Calculated properties

formula	space group	system	lab value	functional	remark	result
Y3TaO7	Cmcm	-	Y3TaO7 (C2221): volume 13.17 Å³/atom (diffraction)	PET-OMat-S (machine-learned potential)	-	volume 13.4 Å³ per atom
Ba4Ir2AuZn	P-6m2	-	-	hybrid DFT (HSE06)	doubtful: it includes the strain energy of another functional's geometry	formation energy -0.28 eV per atom
Pb5SnZnTe7	R3m	-	-	MACE-MPA-0 (machine-learned potential)	without LO-TO splitting	highest zone-center phonon 139 cm⁻¹
Ca2Mo2NO5	P4/mmm	-	-	DFT (PBEsol)	-	bulk modulus 208 GPa
C17H22B10	P-1	-	-	r2SCAN+D3(BJ)-ATM	doubtful	hole mass (harmonic mean over directions) 5.871 m_e
Ti6CSe2	C2/m	-	-	DFT (PBEsol)	-	lattice constant a 10.05 Å; lattice constant b 3.278 Å; lattice constant c 7.887 Å; density 5.845 g/cm³; mean distance to the nearest neighbour 2.299 Å; β of the conventional cell 90.61 °
D03 Mn3Si	-	+0.5% uniaxial strain along [111]	unstrained Mn3Si (Fm-3m): volume 11.71 Å³/atom (diffraction)	MACE-MPA-0 (machine-learned potential)	-	volume 10.9 Å³ per atom
Ti4VAl3	I4/mmm	-	-	DFT (PBEsol)	-	lowest optical phonon at the zone centre (negative if imaginary) 148.0 cm⁻¹